Simulation summary

[PBEsol, Reuss's bound at 300 K] Co (Fm-3m, #225): Reuss-averaged bulk modulus at 300 K (PBEsol) = 230.9 GPa; vs experiment: bulk modulus 182 GPa (300 K)
[PBEsol, Reuss's bound at 300 K] Ni2Mn3O8 (C2/m, #12): Reuss-averaged bulk modulus at 300 K (PBEsol) = 142.3 GPa
[PBEsol, Reuss's bound at 300 K] TlGaTe2 (I4/mcm, #140): Reuss-averaged bulk modulus at 300 K (PBEsol) = 24.5 GPa
[PBEsol, Reuss's bound at 300 K] LaMg2Ni9 (R-3m, #166): Reuss-averaged bulk modulus at 300 K (PBEsol) = 138.8 GPa
[PBEsol, Reuss's bound at 300 K] FeCo7 (Fm-3m, #225): Reuss-averaged bulk modulus at 300 K (PBEsol) = 223.0 GPa
[PBEsol, Reuss's bound at 300 K] CoNiSi4 (R-3m): Reuss-averaged bulk modulus at 300 K (PBEsol) = 173.6 GPa
[PBEsol, Reuss's bound at 300 K] CrMnSi2 (P21, #4): Reuss-averaged bulk modulus at 300 K (PBEsol) = 195.7 GPa
[PBEsol, Reuss's bound at 300 K] CdCN2 (R-3m, #166): Reuss-averaged bulk modulus at 300 K (PBEsol) = 85.1 GPa